Simulation summary

With HSE06, corrected for spin-orbit coupling, we obtain for HgTe in F-43m a computed band gap of 0.00 eV. Experiment gives it a band gap of 0.0 eV (300 K).
With HSE06 hybrid DFT, we obtain for Ag7AsS6 in P213 a volume of 21.3 Å³ per atom. As measured, it has a volume of 20.52 Å³/atom (diffraction).
With PBE0, we obtain for FeTe2O5Br in P21/c a Debye temperature of 236 K.
Calculations on V5Ge3 in I4/mcm with r²SCANh (remark: in its own antiferromagnetic order) yield a magnetic moment of 0.00 μB per atom.
Calculations on scheelite-type strontium molybdate(VI) in I41/a with PBE0 yield a computed least direct gap of 6.19 eV.
With rev-vdW-DF2, we obtain for CsIO3 (caesium iodate) in R3m a computed band gap of 2.83 eV. In experiments on it, the band gap is 4.2 eV (powder).
Calculations on CsCl-type TmCd in Pm-3m with r²SCAN+rVV10 yield an elastic constant C33 of 92.1 GPa, an elastic constant C44 of 54.0 GPa and an elastic constant C66 of 54.0 GPa.
With SCAN, we obtain for γ-trigermanium tetranitride a bulk modulus of 241 GPa. As measured, it has a bulk modulus of 322 GPa (laser ultrasonics).